Formula  Space group  measured  Functional  Volume [Å³/atom]
Hf₃S₂Se₄Te₂Ti  Cm, #8  -  r2SCAN+D3(BJ)  25
AsSbSe  C2/m, #12  -  r2SCAN+D3(BJ)  26
Mg4Pd5Au  P4/mmm  -  PET-MAD-S 1.6 (machine-learned potential)  16
C₂N₂Ti₅V₃  Cm, #8  -  GGA-PBEsol  12
GeNi₂PdPtTi  P4mm, #99  -  r²SCAN  14
Fe5Pd  P2/m  -  r2SCAN+rVV10  12
lutetium disilicate (Lu₂Si₂O₇)  P2₁/c, #14  Lu2Si2O7 (C2/m): volume 12.51 Å³/atom (293 K, diffraction)  SevenNet-l3i5 (machine-learned potential)  13
Mg2Cd4S5Te  Cm  -  PET-OMAD-S (machine-learned potential)  25
Ti4TaCo3  P4/mmm  -  EAM (force field)  15
Br₂CsIn  C2/c, #15  -  optPBE-vdW  44
Ag₃AuS₄Sn₂Te₂  P1, #1  -  GGA-PBEsol  26
copper(II) molybdate (CuMoO₄)  Cmcm, #63  CuMoO4 (P-1): volume 11.13 Å³/atom (diffraction)  r²SCAN  13
AsHf₂  I4/mmm, #139  -  PET-MAD-S 1.6 (machine-learned potential)  19
CoPt3Cu4  C2  -  EAM (force field)  12
B₂CoNi  Pm, #6  -  GGA-PBEsol  8
Ba2SnTe3  C2/c  -  PET-OMAD-S (machine-learned potential)  39